DFT results

When PbZnSSe [P4/mmm] is calculated with PET-OMat-S (machine-learned potential), the second-order elastic constant C44 is 20.41 GPa, the ν_H is 0.289, the longitudinal sound velocity v_l (polycrystalline) is 3.640 km/s, the transverse sound velocity v_t of the polycrystalline aggregate is 1.984 km/s and the Debye temperature from elastic constants is 228.0 K. When WRu3 [Pm-3m] is calculated with PBEsol, the second-order elastic constant C44 is 248.6 GPa, the ν_H is 0.268, the longitudinal sound velocity v_l (polycrystalline) is 6.393 km/s, the transverse sound velocity v_t of the polycrystalline aggregate is 3.600 km/s and the Debye temperature from elastic constants is 495.7 K. When Ge2Li3 [P4/mbm, #127] is calculated with PET-OMat-S (machine-learned potential), the second-order elastic constant C44 is 21.88 GPa and the ν_H is 0.271. As measured, W0.75Re0.25 (alloy, A2 (bcc), Im-3m) has a Debye temperature of 351 K (calorimetric, low-temperature limit). We ran PET-OMat-S (machine-learned potential) on ReW3 [P4/mmm, #123] and found that its second-order elastic constant C44 is 145.3 GPa, its ν_H is 0.304, its longitudinal sound velocity v_l (polycrystalline) is 5.016 km/s, its transverse sound velocity v_t of the polycrystalline aggregate is 2.664 km/s and its Debye temperature from elastic constants is 352.5 K. When TaCrN2 [P-6m2] is calculated with MACE-MPA-0 (machine-learned potential), the second-order elastic constant C44 is 54.51 GPa, the ν_H is 0.273, the longitudinal sound velocity v_l (polycrystalline) is 5.645 km/s, the transverse sound velocity v_t of the polycrystalline aggregate is 3.154 km/s and the Debye temperature from elastic constants is 484.5 K. We ran PET-OMat-S (machine-learned potential) on CoNiRu2 [P-6m2, #187] and found that its second-order elastic constant C44 is 101.6 GPa, its ν_H is 0.288, its longitudinal sound velocity v_l (polycrystalline) is 5.999 km/s, its transverse sound velocity v_t of the polycrystalline aggregate is 3.272 km/s and its Debye temperature from elastic constants is 469.8 K. When Co2P [Fm-3m] is calculated with PBEsol, the second-order elastic constant C44 is 94.13 GPa, the ν_H is 0.295, the longitudinal sound velocity v_l (polycrystalline) is 7.357 km/s, the transverse sound velocity v_t of the polycrystalline aggregate is 3.964 km/s and the Debye temperature from elastic constants is 591.9 K. We ran MACE-MPA-0 (machine-learned potential) on AsClInLi [R3m, #160] and found that its second-order elastic constant C44 is 10.80 GPa. We ran PBE on L12 Pd3Pt [Pm-3m] and found that its second-order elastic constant C44 is 71.43 GPa, its ν_H is 0.375, its longitudinal sound velocity v_l (polycrystalline) is 4.303 km/s, its transverse sound velocity v_t of the polycrystalline aggregate is 1.924 km/s and its Debye temperature from elastic constants is 260.2 K. In experiments on GaN (P63mc), the C44 is 105 GPa (wurtzite, single crystal, bulk), the Poisson's ratio is 0.23 (wurtzite), the Knoop hardness is 10.8 GPa (wurtzite, 300 K), the longitudinal speed of sound is 7.799 km/s (single crystal, average of measured single-crystal elastic constants), the transverse speed of sound is 4.444 km/s (single crystal, average of measured single-crystal elastic constants) and the Debye temperature is 653 K (single crystal, from elastic constants, average of measured single-crystal elastic constants). When GaN is calculated with PET-OMat-S+D3(BJ) (machine-learned potential), the second-order elastic constant C44 is 99.99 GPa, the ν_H is 0.228, the empirically predicted hardness H_V is 17.44 GPa, the longitudinal sound velocity v_l (polycrystalline) is 7.373 km/s, the transverse sound velocity v_t of the polycrystalline aggregate is 4.374 km/s and the Debye temperature from elastic constants is 638.7 K. We ran PET-OMat-S (machine-learned potential) on SrAg2Ga [R-3m] and found that its second-order elastic constant C44 is 10.77 GPa, its ν_H is 0.324, its longitudinal sound velocity v_l (polycrystalline) is 3.219 km/s, its transverse sound velocity v_t of the polycrystalline aggregate is 1.643 km/s and its Debye temperature from elastic constants is 186.9 K. When Cd3Y [Fm-3m, #225] is calculated with rev-vdW-DF2, the second-order elastic constant C44 is 35.57 GPa, the ν_H is 0.333, the longitudinal sound velocity v_l (polycrystalline) is 3.399 km/s, the transverse sound velocity v_t of the polycrystalline aggregate is 1.701 km/s and the Debye temperature from elastic constants is 200.1 K. When HfS6Zr2 [P-3m1, #164] is calculated with MACE-MPA-0 (machine-learned potential), the second-order elastic constant C44 is 28.64 GPa, the ν_H is 0.220, the longitudinal sound velocity v_l (polycrystalline) is 5.424 km/s, the transverse sound velocity v_t of the polycrystalline aggregate is 3.252 km/s and the Debye temperature from elastic constants is 405.6 K. We ran MACE-MPA-0 (machine-learned potential) on GeMg2O6Ti [R3, #146] and found that its second-order elastic constant C44 is 79.16 GPa, its ν_H is 0.276, its longitudinal sound velocity v_l (polycrystalline) is 7.893 km/s, its transverse sound velocity v_t of the polycrystalline aggregate is 4.388 km/s and its Debye temperature from elastic constants is 669.2 K. When Mg14NaTa [P-6m2, #187] is calculated with MACE-MPA-0 (machine-learned potential), the second-order elastic constant C44 is 17.38 GPa. We ran PET-OMat-S (machine-learned potential) on Al2InN4Sc [P-42m, #111] and found that its second-order elastic constant C44 is 91.37 GPa, its ν_H is 0.293, its longitudinal sound velocity v_l (polycrystalline) is 7.622 km/s, its transverse sound velocity v_t of the polycrystalline aggregate is 4.122 km/s and its Debye temperature from elastic constants is 584.9 K. We ran PET-OMat-S (machine-learned potential) on Al12MoNbTi2 [P4/mmm, #123] and found that its second-order elastic constant C44 is 90.95 GPa, its ν_H is 0.207, its longitudinal sound velocity v_l (polycrystalline) is 7.458 km/s, its transverse sound velocity v_t of the polycrystalline aggregate is 4.534 km/s and its Debye temperature from elastic constants is 596.1 K. We ran MACE-MPA-0 (machine-learned potential) on ordered Ta0.5Nb0.5N [P3m1, #156] and found that its second-order elastic constant C44 is 42.01 GPa. We ran SevenNet-l3i5+D3(BJ) (machine-learned potential) on In2S3 [R-3m, #166] (on the lattice of Sb2S3) and found that its second-order elastic constant C44 is 8.04 GPa and its ν_H is 0.293. We ran PET-OMAD-S (machine-learned potential) on AuInSTe [R3m, #160] and found that its second-order elastic constant C44 is 3.06 GPa. When GeSi3Y5 [P63/mcm, #193] is calculated with PET-MAD-S 1.6 (machine-learned potential), the second-order elastic constant C44 is 41.97 GPa, the ν_H is 0.227, the longitudinal sound velocity v_l (polycrystalline) is 5.050 km/s, the transverse sound velocity v_t of the polycrystalline aggregate is 3.001 km/s and the Debye temperature from elastic constants is 344.2 K. We ran PET-OMat-S (machine-learned potential) on TaSi4C5 [P3m1] and found that its second-order elastic constant C44 is 73.63 GPa. We ran AM05 on S3W [Pm-3m, #221] and found that its second-order elastic constant C44 is 23.60 GPa, its ν_H is 0.314, its longitudinal sound velocity v_l (polycrystalline) is 5.883 km/s, its transverse sound velocity v_t of the polycrystalline aggregate is 3.066 km/s and its Debye temperature from elastic constants is 349.6 K. When Cu (Fm-3m) is measured, the C44 is 75 GPa (single crystal, 300 K), the Poisson's ratio is 0.34 (fcc, 298 K), the longitudinal speed of sound is 4.7 km/s (polycrystal, 293 K), the transverse speed of sound is 2325 m/s (293 K) and the Debye temperature is 343 K (compiled low-temperature limit). When Cu is calculated with PBE, the second-order elastic constant C44 is 86.65 GPa, the ν_H is 0.337, the longitudinal sound velocity v_l (polycrystalline) is 4.932 km/s, the transverse sound velocity v_t of the polycrystalline aggregate is 2.447 km/s and the Debye temperature from elastic constants is 358.7 K.